Calculations on Nb3Hf2N4 in P-3m1 with PET-OMat-S (machine-learned potential) (remark: without LO-TO splitting) yield a top zone-centre optical mode of 546 cm⁻¹.
Calculations on C2H6N10O2 in P-1 (pressure: 3 GPa) with GW (G0W0@HSE06) yield a computed direct gap E_g,dir of 5.985 eV.
Calculations on Ag2PdY3 in P4/mmm with PET-OMat-S (machine-learned potential) yield an elastic tensor component C44 of 29.35 GPa, a Poisson's ratio ν_H in the Hill approximation of 0.366, a polycrystalline longitudinal elastic wave velocity v_l of 3.702 km s⁻¹, a v_t (polycrystal) of 1.701 km s⁻¹ and a Debye temperature Θ_D from the average sound velocity of 199.7 K.
With MS-B86bl, we obtain for Fe2Co3Pt2Ni in Amm2 a mean density of states in a window of roughly ±0.2 eV centred on E_F of 0.683 states/eV per atom, a spin polarization P close to the Fermi level of -57.39 % and a maximum site-projected spin moment of 2.835 μB.
Calculations on TaZrMg2N4 in P2/m with PBEsol yield an average volume per atom of 10.8 Å^3/atom.
In the lab, unstrained In2O3 (R-3c) shows a volume of 12.61 Å³/atom (diffraction). Calculations on rhombohedral indium sesquioxide (-1.5% [1-100] uniaxial strain) with r2SCAN yield an average volume per atom of 12.8 Å^3/atom.
With rVV10, we obtain for AlNiPtRu in F-43m (remark: doubtful: the average over energy may be far from the value at the Fermi level itself, and can even change the other way) a mean density of states in a window of roughly ±0.2 eV centred on E_F of 1.581 states/eV per atom.
Calculations on AuCuK2C4 in P4/mmm (cell parameters taken from Rb2CuAuC4) with HSE06 yield a computed direct gap E_g,dir of 2.992 eV.